Computed values

We ran PBEsol on cubic AlPb2TaO6 [Fm-3m] (lattice fixed to that of ScPb2TaO6) and found that its computed VBM–CBM gap is 2.63 eV.
As measured, Zr (P63/mmc) has a = 3.22, c = 5.12 Å (hcp, 298 K) and a density of 6.506 g/cm³ (hexagonal, 293 K). We ran PBEsol on hcp Zr and found that its lattice parameter along the a axis is 3.184 Å, its c lattice constant is 5.123 Å, its density ρ is 6.737 g/cc and its mean nearest-neighbour (NN) spacing is 3.153 Å.
We ran HSE03 on rhombohedral Al5NP2As2 [R3m] (lattice fixed to that of Ga5NP2As2) and found that its computed lowest direct band-gap energy E_dir is 0.558 eV.
When tetragonal Cd2SnMgO4 [P4mm] (pressure: 2.5 GPa) is calculated with PBE, the lattice parameter along the a axis is 3.966 Å, the c lattice constant is 7.307 Å, the density ρ is 6.239 g/cc, the mean nearest-neighbour (NN) spacing is 2.137 Å, the smallest first-neighbour distance of cadmium is 2.280 Å and the longest Cd bond length in the first coordination shell is 2.299 Å.
As measured, LiBr (Fm-3m) at ambient pressure has a melting point of 823 K (evaluated literature value). When B1 LiBr (pressure: 1.5 GPa) is calculated with r2SCAN, the melting point is 1061 K.
When trigonal Mg3SeTe2 [P3m1] is calculated with GW (G0W0@PBE), the computed lowest direct band-gap energy E_dir is 3.007 eV.
When rhombohedral Y2Sc2AlN5 [R3m] is calculated with PET-OMAD-S (machine-learned potential) (remark: without LO-TO splitting), the highest-frequency Γ mode without LO–TO splitting is 648 cm-1.
When orthorhombic Y3Sc4GaN8 [Pmmm] is calculated with HSE06+D3(BJ)-ATM, the computed lowest direct band-gap energy E_dir is 1.145 eV.
When hexagonal Ta6VSiC4 [P-6m2] is calculated with PET-OMat-S (machine-learned potential), the C44 is 82.55 GPa, the ν (Hill average) is 0.327, the polycrystalline longitudinal sound velocity is 5.338 km s⁻¹, the S-wave velocity of the polycrystalline material is 2.709 km s⁻¹ and the elastic Debye temperature θ_D is 383.2 K.
When cubic BaTiO3 ([001]–[110] shear strain: +1.12%) is calculated with PET-MAD-S 1.6 (machine-learned potential), the E_strain is 0.652 meV atom⁻¹ and the shearing stress is 1.436 GPa.
We ran PBEsol on tetragonal TiS2 [I-42d] (pressure: 1.5 GPa) (remark: doubtful) and found that its m_h* (harmonic average over directions) is 1.834 m₀.
We ran r2SCAN on ZnCdSe2 [P3m1] and found that its m_h* (harmonic average over directions) is 0.302 m₀.
We ran HSEsol on rhombohedral Cd3MgS3Se [R3m] and found that its computed VBM–CBM gap is 2.37 eV.
When a sheet of SnO (+1% biaxial strain in its plane) is calculated with PET-OMAD-S (machine-learned potential) (remark: doubtful: it relaxed to a cell whose proportions differ from the given one's by over 8%; without LO-TO splitting), the highest-frequency Γ mode without LO–TO splitting is 564 cm-1.
We ran PBEsol on tetragonal Si3C2Ge [I-4m2] (-4.5% (001) biaxial strain, out-of-plane dimension fixed) (remark: doubtful) and found that its E_strain is 63.65 meV atom⁻¹.
When tetragonal ZrMoS8 [P422] is calculated with SevenNet-l3i5 (machine-learned potential), the min. optical phonon freq. at Γ (imag. as negative) is 76.73 cm-1.